{"formula": "Ir7Sn", "sg": "Fm-3m, No. 225", "xc": "rVV10", "volume [Å³/atom]": 15.7}
{"formula": "PbCdSn2Se4", "sg": "P2/m", "case": "-0.75% uniaxial strain along [100]", "xc": "r2SCAN+SOC", "volume [Å³/atom]": 26.6}
{"formula": "Lu4Ir2AgAuC2", "sg": "I4/mmm, No. 139", "xc": "HISS", "volume [Å³/atom]": 18.2}
{"formula": "SrHfPdAs2", "sg": "I-4m2, No. 119", "xc": "DFT-r2SCAN", "volume [Å³/atom]": 22.9}
{"formula": "Sc2GeS4", "sg": "R-3m", "xc": "r2SCAN+D3(BJ)", "volume [Å³/atom]": 22.6}
{"formula": "K2Li2PtO4", "sg": "C2/m, No. 12", "xc": "SevenNet-0 (machine-learned potential)", "volume [Å³/atom]": 12.7}
{"formula": "Ti3Cu2", "sg": "I4/mmm, No. 139", "case": "at 8 GPa", "xc": "DFT-PBEsol", "volume [Å³/atom]": 13.6}
{"formula": "MgCd3OTe3", "sg": "Pm", "xc": "MACE-MPA-0 (machine-learned potential)", "volume [Å³/atom]": 29.7}
{"formula": "Sr4Au4As3P", "sg": "Imm2, No. 44", "case": "-1.5% biaxial strain in the (001) plane", "xc": "DFT-HSE06", "volume [Å³/atom]": 25.7}
{"formula": "Cr3Si", "sg": "Pm-3n", "case": "-1% biaxial strain in the (111) plane", "xc": "OFR2", "volume [Å³/atom]": 10.9, "measured": "unstrained Cr3Si (Pm-3n): volume 11.81 Å³/atom (diffraction)"}
{"formula": "Al3Y2GaN6", "sg": "P-6m2, No. 187", "xc": "DFT-r2SCAN", "volume [Å³/atom]": 12.8}
{"formula": "ScCo4Au", "sg": "F-43m, No. 216", "xc": "DFT (LDA)", "volume [Å³/atom]": 12.4}
{"formula": "V2Ni4Al3Ga3", "sg": "I4/mmm, No. 139", "xc": "r2SCAN+rVV10", "volume [Å³/atom]": 12.4}
{"formula": "In2Ga3P4Sb", "sg": "R3m, No. 160", "xc": "DFT-PBEsol", "volume [Å³/atom]": 23.9}
{"formula": "Sc3Ni2Zn", "sg": "P4/mmm, No. 123", "xc": "optB88-vdW", "volume [Å³/atom]": 16.6}
{"formula": "V4Se3S5", "sg": "Cm, No. 8", "xc": "r2SCAN+D3(BJ)", "volume [Å³/atom]": 18.9}
{"formula": "ScPtBi", "sg": "F-43m, No. 216", "xc": "BEEF-vdW", "volume [Å³/atom]": 23.7}
{"formula": "TeAsCl", "sg": "P63mc, No. 186", "case": "+1.2% uniaxial strain along [1-100]", "xc": "rVV10", "volume [Å³/atom]": 27.8}
{"formula": "TaNi2Si3", "sg": "P-4m2", "xc": "DFT-PBEsol", "volume [Å³/atom]": 14.1}
{"formula": "CaSe", "sg": "P63/mmc", "xc": "r2SCAN+SOC", "volume [Å³/atom]": 26.5}
{"formula": "Al8P4As3Sb", "sg": "P3m1, No. 156", "case": "-2.25% uniaxial strain along [11-20]", "xc": "DFT-r2SCAN", "volume [Å³/atom]": 22.1}
{"formula": "IrRh", "sg": "P-6m2", "xc": "DFT (LDA)", "volume [Å³/atom]": 13.6}
{"formula": "TaCuAl", "sg": "Imma, No. 74", "xc": "DFT-PBEsol", "volume [Å³/atom]": 14.2}
{"formula": "palmierite-type Ba3Nb2O8", "sg": "R-3m, No. 166", "case": "-1% biaxial strain in the (10-10) plane", "xc": "DFT-PBEsol", "volume [Å³/atom]": 16.8, "measured": "unstrained Ba3Nb2O8 (R-3m): volume 17.29 Å³/atom (diffraction)"}